| Crystal | Space group | Case | Method | Remark | ω_max(Γ) [cm⁻¹] | expt. |
|---|---|---|---|---|---|---|
| MnS2 | R-3m | +3.6% biaxial strain in the (0001) plane, other dimensions held | r²SCAN+rVV10 | without LO-TO splitting | 359 | unstrained MnS2 (pyrite, Pa-3): highest zone-centre phonon = 480 cm⁻¹ (powder, Raman scattering in diamond anvil cell) |